crystal	space group	case	functional	remark	result	experiment
As2BaCuRu	I-4m2	+3% uniaxial strain along [001]	PBE	-	mean transverse strain ε_trans -1.007 %	-
O6Sr2TiZr	I4/m	-	rigid-ion Morse (force field)	-	mean atomic volume 13.1 Å³ per atom	-
ordered RuGe0.25Si0.75	R3	-	rSCAN	-	formation energy per atom -0.54 eV per atom	-
FeNd2O6Sc	P4/mmm	on the lattice of La2FeScO6	r2SCAN	doubtful	largest single-site spin moment (m_max) 3.172 μB	-
Ga4Te2SeS	P3m1	-	LDA	-	lowest zone-center optical phonon frequency (negative if imaginary) 11.82 cm^-1	-
Al5N6Sc	C2/m	+1% uniaxial strain along [010]	PBEsol	-	calculated electronic band gap 2.42 eV	-
AsCo2Cu2Sb	P4mm	+1.5% uniaxial strain along [110]	SevenNet-l3i5 (machine-learned potential)	-	total energy per atom referenced to zero strain 0.671 meV per atom; uniaxial stress (+ tensile, − compressive) 0.978 GPa	-
rock-salt niobium carbide	Fm-3m	-	PBE	without LO-TO splitting	maximum zone-center phonon frequency (no LO-TO splitting) 517 cm^-1	zone-centre TO phonon = 17 THz (zone-centre optical mode, TO and LO not distinguished)
ordered PtGe0.5Si0.5	Pmc21	-	PBEsol	-	formation energy per atom -0.60 eV per atom	-
GeO4Ti	Pmn21	on the lattice of GeSiO4	LDA	-	average nearest-neighbor distance 1.824 Å; average Ti-site bond length (6 nearest neighbors) 1.867 Å	-
TaNb2WCo8	R3m	no spin	LAK	doubtful: it includes the strain energy of another functional's geometry	energy difference ΔE relative to the calculation started from ferromagnetic (FM) order 410.7 meV per Co atom	-
BaCGeO	P3m1	-	PBEsol	-	formation energy per atom 0.20 eV per atom	-
Hg2PbSe2Te	Immm	-	PET-MAD-S 1.6 (machine-learned potential)	without LO-TO splitting	maximum zone-center phonon frequency (no LO-TO splitting) 142 cm^-1	-
CdMgO6Sn2	R3	-	WC	doubtful: it includes the strain energy of another functional's geometry	formation energy per atom -1.83 eV per atom	-
AlGaO6Sc2	Cm	-1.2% biaxial strain in the (010) plane	rSCAN	doubtful	orientationally averaged effective hole mass (harmonic average) 1.789 m0	-
AlGa2N6Sc3	P3m1	+1.5% biaxial strain in the (0001) plane	MACE-MPA-0 (machine-learned potential)	-	total energy per atom referenced to zero strain 3.590 meV per atom; mean biaxial stress (tension positive) 2.905 GPa	-
face-centered cubic gold	-	-	WC	-	elastic stiffness constant C44 34.78 GPa; ν (Hill average) 0.435; longitudinal sound velocity v_l (polycrystalline) 3.273 km/s; isotropic aggregate V_S 1.110 km/s; elastic Debye temperature θ_D 145.8 K	C44 = 42 GPa (cubic, single crystal, 296.5 K), Poisson's ratio = 0.44 (annealed), longitudinal speed of sound = 3.24 km/s (polycrystal, 295 K), transverse speed of sound = 1200 m/s, or 1.2 km/s (293 K, hard drawn), Debye temperature = 165 K (low-temperature value)
CGe5Si4Zr2	P3m1	-	PBE	-	mean atomic volume 18.8 Å³ per atom	-
ZrTiSi2O8	P321	P321 order with 0% unlike pairs	rigid-ion Morse (force field)	-	E − E(P3 ordering) 2.784 meV per atom	-
Co2PtPd	P4mm	-	PBE	-	unit cell dimension a 2.679 Å; lattice parameter c 22.45 Å; density 12.97 g/cm3; average nearest-neighbor distance 2.659 Å; minimum first-shell distance around Pd 2.657 Å; maximum first-shell bond length around palladium 2.679 Å	-
CoNi2O6S	R3	-	SevenNet-l3i5 (machine-learned potential)	-	lowest zone-center optical phonon frequency (negative if imaginary) 127.7 cm^-1	-
N2ScY	P4/mmm	-	PBE	-	elastic stiffness constant C44 138.7 GPa; ν (Hill average) 0.198; longitudinal sound velocity v_l (polycrystalline) 8.333 km/s; isotropic aggregate V_S 5.113 km/s; elastic Debye temperature θ_D 710.6 K	-
B2 W0.5Mo0.5	Pm-3m	-	PBE	doubtful	average v_F 5.963 10⁵ m/s	-
WO2F2 (tungsten difluoride dioxide)	Pmc21	+1% biaxial strain in the (100) plane	rev-vdW-DF2	-	unit cell dimension a 6.505 Å; b-axis length 3.925 Å; lattice parameter c 7.780 Å; density 4.244 g/cm3; average nearest-neighbor distance 1.818 Å; minimum first-shell distance around W 1.779 Å	-